According to PBE, SrCaAl4Si4 (P2/m) has a formation energy per atom of -0.30 eV/atom.
At the EAM (force field) level, Co3Cu (P4/mmm) shows a bulk modulus B_0 of 158 GPa.
At the SCAN level, Cu5NiSn2 (Amm2) (remark: doubtful: it includes the strain energy of another functional's geometry) shows a formation energy per atom of -0.01 eV/atom.
According to LDA, wurtzite InSb has a cell volume per atom of 33.7 Å3/atom. In the lab, InSb (F-43m) shows a volume of 33.98 Å³/atom (diffraction).
According to PET-OMat-S (machine-learned potential), CaSi2 (P4332) has a bulk modulus B_0 of 66 GPa.
According to PBE, Ni (Fm-3m) (remark: doubtful) has a bulk modulus B_0 of 197 GPa. Experimentally, Ni (Fm-3m) has a bulk modulus of 188 GPa (fcc, 0 K).
According to LDA, Ag3PO4 (C2/c) ((010) in-plane biaxial strain of +2%) has an electron effective mass of 0.62 m_e.
At the PBE level, GdCuPb (P63/mmc) shows a formation energy per atom of -0.36 eV/atom.